DFT results

Task: estimate the PBEsol result for Zr2PdCu3In2 [P-4m2].
Answer: lowest Γ-point phonon frequency excluding acoustic modes (imaginary reported as negative) 53.42 cm-1, phonon-limited in-plane resistivity ρab at 300 K 19.90 μΩ·cm, c-axis ρe-ph at 300 K 19.50 μΩ·cm, λe-ph 0.227 and electron mean free path λ (300 K) 10.73 nm

Task: estimate the SOGGA11-X result for alpha-quartz SiO2 (uniaxially strained by +1.5% along [0001], zero transverse strain).
Answer: computed bandgap energy 9.6 eV
As measured, unstrained SiO2 (α-quartz, P3121) has a band gap of 8.9 eV.

Task: estimate the HSE06 result for MnS2 [R-3m].
Answer: largest on-site spin moment 3.435 μB
In experiments on MnS2 (Pa-3), the ordered moment is 5 μB (for Mn, 4.2 K).

Task: estimate the HSE06 result for Lu2AlSn3O6 [C2/m] (lattice parameters set to Lu2ScSn3O6 values).
Answer: N(E) within ~0.4 eV of EF 0.113 states/eV per atom

Q: What does PBEsol give for IrCo2Al3 [Cmmm]?
A: The bulk modulus is 210 GPa.

Task: estimate the HISS result for Nb4InSiC2 [P-6m2].
Answer: computed bandgap energy 0.0 eV

Task: estimate the r2SCAN result for Mn4Fe2AlPb [I4/mmm] (remark: doubtful).
Answer: formation energy from the elements 0.1 eV atom⁻¹

Q: What does HSE06 give for CaAu4Sb2 [R-3m]?
A: The bulk modulus is 61 GPa.

Q: What does PBEsol give for corundum-type In2S3 (biaxial ε∥ = -3%, (11-20) plane)?
A: The mean atomic volume is 21 Å³ per atom.
When unstrained In2S3 (R-3c) is measured, the volume is 21.83 Å³/atom (diffraction).

Q: What does BEEF-vdW give for Ba2AgAs [Fm-3m] (remark: without LO-TO splitting)?
A: The highest-frequency Γ mode without LO–TO splitting is 90 cm-1.

Q: What does PET-OMAD-S (machine-learned potential) give for Cs3K2AuSb2 [R-3m] (biaxial ε∥ = +1.2%, (0001) plane)?
A: The mean atomic volume is 40 Å³ per atom.

Task: estimate the PET-OMat-S (machine-learned potential) result for L10 MnPd (uniaxial strain ε = +2% along [001]) (remark: doubtful: it relaxed to a cell whose proportions differ from the given one's by over 8%).
Answer: mean atomic volume 15 Å³ per atom
In the lab, unstrained MnPd (P4/mmm) shows a volume of 14.84 Å³/atom (diffraction).

Q: What does LDA give for BeHg4Se5 [I-4] (+2% biaxial strain in the (001) plane)?
A: The computed bandgap energy is 0.0 eV.

Q: What does HSE06 give for Ti2Rh [I4/mmm] (uniaxial strain ε = -2% along [001])?
A: The lowest Γ-point phonon frequency excluding acoustic modes (imaginary reported as negative) is 181.0 cm-1.

Q: What does GAM give for SrRuP [P4/nmm]?
A: The mean atomic volume is 24 Å³ per atom.

Q: What does PET-MAD-S 1.6 (machine-learned potential) give for AgCuCdSnSeS3 [P1] (biaxial ε∥ = +1.5%, (010) plane) (remark: without LO-TO splitting)?
A: The highest-frequency Γ mode without LO–TO splitting is 300 cm-1.

Q: What does HSEsol+SOC give for ordered Zr0.5Ti0.5B2 [P6/mmm]?
A: The computed bandgap energy is 0.0 eV.

Q: What does SCAN give for ordered YHfGe0.5Si0.5 [P4mm]?
A: The formation energy from the elements is -0.7 eV atom⁻¹.

Task: estimate the PET-OMat-S (machine-learned potential) result for CuAgHgSiTe4 [I-4].
Answer: mean atomic volume 31 Å³ per atom

Q: What does PBEsol give for ordered AuAlSe1.5S0.5 [P1]?
A: The harmonic average of the effective mass of holes over crystal directions is 0.364 m₀, the isotropic shear modulus μ (Hill approximation) is 27.15 GPa, the modulus of elasticity (Hill average) is 71.97 GPa, the highest Gamma-point phonon wavenumber of the calculated cell is 409.9 cm-1, the excess enthalpy over a mechanical mixture of P2/c AuAlS2 and P2/c AuAlSe2 is 6.685 meV atom⁻¹ and the isotropic Poisson ratio (VRH) is 0.326.

Task: estimate the r2SCAN result for MgGa2SiN4 [Pmm2].
Answer: computed minimum direct energy gap 2.089 eV

Q: What does MACE-MPA-0 (machine-learned potential) give for ordered Hf1.5Zr0.5CN [P4mm]?
A: The formation energy from the elements is -1.4 eV atom⁻¹.

Task: estimate the PET-MAD-S 1.6 (machine-learned potential) result for ZrZn2Ge [P4/mmm].
Answer: elastic stiffness c44 58.40 GPa, isotropic Poisson ratio (VRH) 0.276, longitudinal wave speed cL in a polycrystal 4.928 km/s, isotropic aggregate VS 2.743 km/s and Debye temperature derived from elastic moduli 358.0 K

Q: What does r2SCAN give for HgIn4As4Se [R3m]?
A: The mean atomic volume is 29 Å³ per atom.

Q: What does PET-OMAD-S (machine-learned potential) give for Ga4AsPSb2 [I-4]?
A: The mean atomic volume is 25 Å³ per atom.

Task: estimate the HSE06 result for Au3AlGa2Se6 [C2/m] (remark: doubtful: it includes the strain energy of another functional's geometry).
Answer: excess enthalpy over a mechanical mixture of R-3m AuAlSe2 and R-3m AuGaSe2 1.254 meV atom⁻¹

Task: estimate the r2SCAN result for Hf2Au3Ag [P4mm].
Answer: direction-averaged Drude plasma frequency 2.647 eV, unscreened plasma energy in the basal plane 2.824 eV, Drude plasma energy ħω_p along the c axis 2.253 eV, direction-averaged ρλ 26.84 10⁻¹⁶ Ω m², product of resistivity and electron mean free path in the ab plane 22.85 10⁻¹⁶ Ω m² and ρλ along the c-axis 41.27 10⁻¹⁶ Ω m²

Q: What does HSE12s give for TiIr2Ga [I4/mmm]?
A: The mean atomic volume is 14 Å³ per atom.

Q: What does PET-MAD-S 1.6+D3(BJ) (machine-learned potential) give for ordered Na2Se0.5S0.5 [Pmmn] (superlattice period 2 + 2)?
A: The formation energy from the elements is -1.3 eV atom⁻¹.

Task: estimate the LDA result for SrAg2S2 [P-3m1].
Answer: harmonic average of the effective mass of holes over crystal directions 0.301 m₀, isotropic shear modulus μ (Hill approximation) 27.64 GPa, modulus of elasticity (Hill average) 73.82 GPa, elastic stiffness c11 121.9 GPa and elastic stiffness c12 55.31 GPa

Task: estimate the SCAN result for pyrite-type SnO2 [Pa-3].
Answer: mean atomic volume 11 Å³ per atom
Experimentally, SnO2 (P42/mnm) has a volume of 11.92 Å³/atom (diffraction).

Task: estimate the HSE06 result for GaAl3Sb4 [P-43m].
Answer: computed bandgap energy 1.1 eV